* LuTeF [R-3m]: SevenNet-l3i5 (machine-learned potential) V/N 23.5 Å³/atom
* PbCdSSe [P3m1]: r2SCAN V/N 25.0 Å³/atom
* BaSr2Ti2SnO9 [P3m1], +1% biaxial strain in the (11-20) plane: PBE V/N 13.2 Å³/atom
* BeZnSeTe [Pmm2], +2.4% biaxial strain in the (100) plane: PET-MAD-S 1.6+D3(BJ) (machine-learned potential) V/N 23.9 Å³/atom
* 10H-silicon carbide [P3m1], +2.4% uniaxial strain along [1-100]: r2SCAN V/N 10.5 Å³/atom [measured: unstrained SiC (P3m1): volume 10.34 Å³/atom (diffraction)]
* Al2SbAs [P-4m2]: PBEsol V/N 26.0 Å³/atom
* SiS2 (silicon disulfide) [Pa-3]: r2SCAN V/N 15.6 Å³/atom [measured: SiS2 (I-42d): volume 21.34 Å³/atom (diffraction)]
* platinum palladium silicide (PtPdSi2) [Pmn21], at 6 GPa: r2SCAN V/N 14.5 Å³/atom